According to r²SCAN, CaH<sub>2</sub> (calcium hydride) (P4<sub>2</sub>/mnm) has a mean atomic volume of 16 Å^3/atom. In experiments on CaH2 (Pnma), the volume is 12.25 Å³/atom (150 K, diffraction). According to GFN1-xTB (tight binding), SiGe3C4 (P-43m) has a mean atomic volume of 12 Å^3/atom. According to r²SCAN, MgZn<sub>2</sub>Te<sub>3</sub> (Cmc2<sub>1</sub>) has a mean atomic volume of 30 Å^3/atom. At the HSE level, Ba<sub>5</sub>SrO<sub>2</sub>Se<sub>4</sub> (C2/m) shows a mean atomic volume of 31 Å^3/atom. According to r²SCAN, MgZr2Ti (P4/mmm) has a mean atomic volume of 22 Å^3/atom. According to GGA-PBEsol, zincblende cadmium sulfide (F-43m) ([110] axis strained uniaxially by +2%) has a mean atomic volume of 25 Å^3/atom. As measured, unstrained CdS (F-43m) has a volume of 24.81 Å³/atom (diffraction). At the MS-PBEl level, PbWF<sub>6</sub> (Fm-3m) shows a mean atomic volume of 22 Å^3/atom. At the r2SCAN+SOC level, Ca2SrI6 (P-62m) shows a mean atomic volume of 37 Å^3/atom.